Computed values

compound, space group, case, functional, remark, result, experiment
tetragonal WO3, P4/ncc, "(101) surface, 11.0 Å film", PBEsol, -, electron work function 5.84 eV, "WO3 (phase not stated): work function 6.7 eV (approximate, oxide layer formed on WSe2)"
TaSn3SSe7, Pm, "neutral Se monovacancy (site 3 of 7), 24-atom simulation cell", rVV10, -, density of electronic states g(E) within roughly 0.4 eV on either side of the Fermi level 0.372 states/eV per atom, -
ScAlGe, Cmcm, "(010) face, 9.8 Å thick film", PBEsol, -, density of electronic states g(E) within roughly 0.2 eV on either side of the Fermi level 0.379 states/eV per atom, -
FePd7, Fmmm, -, r2SCAN, -, cell length a 5.512 Å; unit-cell parameter b 5.514 Å; c-axis length 15.44 Å, -
GdMn2Si2, I4/mmm, -, PBEsol, -, magnetic moment 2.07 μ_B/atom, "saturation moment per atom 0.9 μB (tetragonal ThCr2Si2-type, 5 K, vibrating sample magnetometry)"
Sc5Bi4Se, I4/mmm, "(110) face, 11.7 Å thick film", HISS, -, electron work function 3.76 eV, -
Hf2Au3Cu, -, "(110) film, roughly 7 angstroms thick", WC, -, density of electronic states g(E) within roughly 0.2 eV on either side of the Fermi level 0.527 states/eV per atom, -
Pd7Cu, Fm-3m, -, PBEsol, doubtful, density of electronic states g(E) within roughly 0.4 eV on either side of the Fermi level 1.393 states/eV per atom, -
Mg3MoO6, R-3, "neutral H interstitial, 40-atom cell", r2SCAN+rVV10, -, net spin magnetic moment per cell 1 μB, -
Ti3MoNi4Si4, Pm, "neutral Ti antisite on the Ni site (site 1 of 4), 24-atom simulation cell", OFR2, -, density of electronic states g(E) within roughly 0.4 eV on either side of the Fermi level 0.651 states/eV per atom, -
W3Mo2, R-3m, "(0001) surface, 4.5 Å film", r2SCAN, -, specific surface energy 3.63 J m⁻², -
ZrTiWSi2, Cmmm, -, r2SCAN+rVV10, doubtful: it includes the strain energy of another functional's geometry, "E_mix (ref. Ti2WSi2 and Zr2WSi2, both P4/mbm) 26.46 meV per atom", -
Pd6AuAg, P4/mmm, "substitutional Pt on the Pd site (next to 4 Ag and 8 Pd), substituted fraction x = 1/24", SevenNet-l3i5 (machine-learned potential), -, substitutional energy 0.06 eV, -
Co4Ni3, Immm, -, PBEsol, -, density of electronic states g(E) within roughly 0.2 eV on either side of the Fermi level 1.056 states/eV per atom; spin polarisation in the vicinity of the Fermi level -71.15 %; Hill-averaged shear modulus G_H 118.9 GPa; polycrystalline Young's modulus (Hill) 305.6 GPa; highest spin magnetic moment among all atomic sites 1.705 μB; Poisson's ratio (Hill) 0.285, -
Zn2SiGeAs4, Ama2, -, r2SCAN, -, calculated density 4.983 g/cm³; mean nearest-neighbor separation 2.377 Å; cell length a 7.983 Å; unit-cell parameter b 7.965 Å; c-axis length 11.14 Å; average distance d_avg from Ge to the 4 nearest atoms 2.489 Å, -
Cd2SeTe, P4/nmm, "(100) face, 8.3 Å thick film", r2SCAN, -, mean nearest-neighbor separation 2.644 Å; film thickness t from the outermost nuclear positions 8.231 Å; shortest nearest-neighbor distance 2.579 Å, -
La9ScSn2, P4/mmm, "substitutional Ga on the Sn site, substituted fraction x = 1/4", r2SCAN+SOC, -, substitutional energy 0.95 eV, -
Na4Li4HfSnO8, P-1, -, r2SCAN, -, average distance d_avg from Sn to the 6 nearest atoms 2.113 Å, -
Ti2MoGe6, C222, "(001) face, 20.1 Å thick film", rMS-RPBEl, -, electron work function 3.80 eV, -
ZrNbMn2, Fm-3m, -, MS-PBEl, -, density of electronic states g(E) within roughly 0.2 eV on either side of the Fermi level 0.753 states/eV per atom; ⟨v_F⟩ 4.393 10⁵ m/s; spin polarisation in the vicinity of the Fermi level -30.53 %; highest spin magnetic moment among all atomic sites 0.207 μB, -
FrGaS2, C2/c, "(001) face, 8.2 Å thick film", HSE06, -, E_vac − E_CBM 2.26 eV, -
uranyl metaborate (UB2O6), C2/c, "sheet, 1-layer", rVV10, -, E_vac − E_VBM 8.13 eV, -
HfSTe, P3m1, -, rVV10, -, density of electronic states g(E) within roughly 0.4 eV on either side of the Fermi level 0.266 states/eV per atom, -
W2V2S5Se3, P3m1, "neutral V vacancy (next to 6 S), 36-atom cell, from the pure elements", r2SCAN+D3(BJ), -, energy of formation 5.72 eV, -
MnBi2S4, I41/amd, "substitutional Ge on the Bi site, substituted fraction x = 1/8", PBEsol+DMFT, -, largest local d moment surviving at long times in the paramagnet 4.641 μB; largest instantaneous d-shell magnetic moment 4.683 μB, -
Hf3ZrN, Pm-3m, -, MS-B86bl, -, density of electronic states g(E) within roughly 0.4 eV on either side of the Fermi level 0.819 states/eV per atom, -
GaAlSb2, C222, -, PET-OMat-S (machine-learned potential), -, E_f 0.05 eV/atom, -
Ta5W6Mo, Immm, "neutral Ta antisite on the W site (next to 1 Mo and 7 Ta), 24-atom simulation cell", PBEsol, -, density of electronic states g(E) within roughly 0.4 eV on either side of the Fermi level 0.635 states/eV per atom, -
BeZnSn2As4, I-4, "(100) face, 8.6 Å thick film", r2SCAN+SOC, doubtful: it includes the strain energy of another functional's geometry, specific surface energy 0.90 J m⁻², -
TiPd2Sn, -, "(110) film, about 9 Å thick", HSE06, -, calculated band gap E_g 0.00 eV, -
Ti3MoGa2, P4/mmm, "(110) face, 6.8 Å thick film", PBEsol, -, density of electronic states g(E) within roughly 0.2 eV on either side of the Fermi level 1.170 states/eV per atom, -
ZrTiGe2Te2, P4mm, "neutral Ti monovacancy, relative to the pure elements, supercell of 24 atoms", vdW-DF3-opt2, -, energy of formation 2.39 eV, -